DFT results

[MS-PBEl] Y2AgSi [Amm2]: volume = 24.0 Å³/atom
[r2SCAN] BaZnGaSi2 [No. 119]: volume = 21.0 Å³/atom
[r2SCAN] Be4SO3 [No. 38], -1% biaxial strain in the (001) plane: static dielectric constant κ = 8.8
[BLYP] iron sesquioxide [No. 167]: DOS near EF (about ±0.2 eV) = 0.823 states/eV per atom, spin polarization near EF = -99.92 %, largest on-site spin moment = 0.865 Bohr magnetons; vs experiment: ordered moment = 5 μB (α, corundum, for Fe)
[rVV10] Ge7C [No. 8]: DOS near EF (about ±0.2 eV) = 0.135 states/eV per atom
[PBEsol] Be2SnPbSb4 [No. 82]: DOS near EF (about ±0.4 eV) = 0.137 states/eV per atom, G_VRH = 26.67 GPa, Young's modulus (Voigt–Reuss–Hill average) = 67.79 GPa, highest zone-center phonon frequency of the computed cell = 495.9 cm⁻¹, mixing energy relative to BeSnSb2 and BePbSb2 in the I-42d structure = 0.822 meV per atom, ν (Hill average) = 0.271
[r2SCAN] Pb4Cd2S3Se3 [No. 12], +2.25% uniaxial strain along [010]: calculated Eg (direct) = 0.779 eV
[LDA] Hg4O2TeS [Cm] (remark: doubtful: it includes the strain energy of another functional's geometry): mixing energy relative to Hg2OS and Hg2OTe in the Cm structure = 0.888 meV per atom
[HSE06] SrMgZnSi2 [No. 119], on the lattice of SrAgZnSi2: calculated E_gap = 0.00 eV
[HISS] Ba4MgCd [No. 123] (remark: without LO-TO splitting): highest-frequency Γ mode without LO–TO splitting = 158 cm⁻¹
[HSE06] YPd5Sn [No. 123]: DOS near EF (about ±0.2 eV) = 0.156 states/eV per atom
[PBEsol] TaAu [Pmmn] (remark: without LO-TO splitting): highest-frequency Γ mode without LO–TO splitting = 174 cm⁻¹
[PBEsol] Y3Cu2 [No. 65]: bulk modulus B0 = 59 GPa
[HSE06] Co2PdAl3 [No. 123]: volume = 12.2 Å³/atom
[TASK] TiAuIn [F-43m]: hole effective mass mh* harmonically averaged over directions = 0.846 m_e
[LDA] AuBiOSe [Cmme]: bulk modulus B0 = 97 GPa
[r2SCAN] HfCuAl5 [No. 123]: crystal density = 5.454 g/cm3, avg. NN distance rNN = 2.593 Å, lattice parameter a = 4.093 Å, c lattice constant = 6.850 Å, mean Cu-site bond distance (CN = 8) = 2.477 Å
[r2SCAN+D3(BJ)] P8SeS3 [No. 1]: crystal density = 2.616 g/cm3, avg. NN distance rNN = 2.191 Å, lattice parameter a = 5.670 Å, lattice parameter b = 6.417 Å, c lattice constant = 7.925 Å, average nearest-neighbor distance around Se (CN = 2) = 2.289 Å
[PBEsol] BaWS4 [I41/amd]: calculated Eg (direct) = 1.433 eV
[PBEsol] NaAgO2 [C2/c]: hole effective mass mh* harmonically averaged over directions = 2.475 m_e
[PBEsol] WMoGa [No. 107]: ρ(300 K) = 60.0 micro-ohm cm
[HSE06] SrBe2PAs [No. 107]: calculated Eg (direct) = 1.375 eV
[HSE06+D3(BJ)] Zr3PtS4Se4 [No. 156]: volume = 21.7 Å³/atom
[HSE06] Y2Ir2Ag [No. 71]: calculated E_gap = 0.00 eV
[revTPSS] Zn2SeTe [No. 122]: hole effective mass mh* harmonically averaged over directions = 0.257 m_e
[r2SCAN] InB4P2Sb3 [No. 160], at 4 GPa: calculated E_gap = 0.00 eV
[GFN1-xTB (tight binding)] Ga3AlAs3Sb [No. 160], +2.4% shear strain between [0001] and [1-100]: E_strain = -0.332 meV per atom, τ_shear = 0.250 GPa
[PBEsol] LaZn [No. 221]: calculated E_gap = 0.00 eV; vs experiment: band gap = 0 eV (B2, a metal, no gap)
[HSE12+SOC] Nb2WCN2 [No. 38], +1.5% shear strain between [010] and [001]: calculated E_gap = 0.00 eV
[rVV10] hafnium(IV) sulfide [No. 186] (remark: without LO-TO splitting): highest-frequency Γ mode without LO–TO splitting = 321 cm⁻¹; vs experiment: HfS2 (P-3m1): highest zone-centre phonon = 338 cm⁻¹ (Raman at room temperature)
[PET-OMAD-S (machine-learned potential)] AlIn5N6 [R3]: bulk modulus B0 = 140 GPa
[PBEsol] MgScInAl [No. 47]: DOS near EF (about ±0.2 eV) = 0.331 states/eV per atom, avg. Fermi velocity vF = 7.079 10⁵ m/s, G_VRH = 52.96 GPa, Young's modulus (Voigt–Reuss–Hill average) = 126.8 GPa, Drude plasma energy ħω_p averaged over directions = 4.893 eV, orientation-averaged ρλ product = 15.99 10⁻¹⁶ Ω m²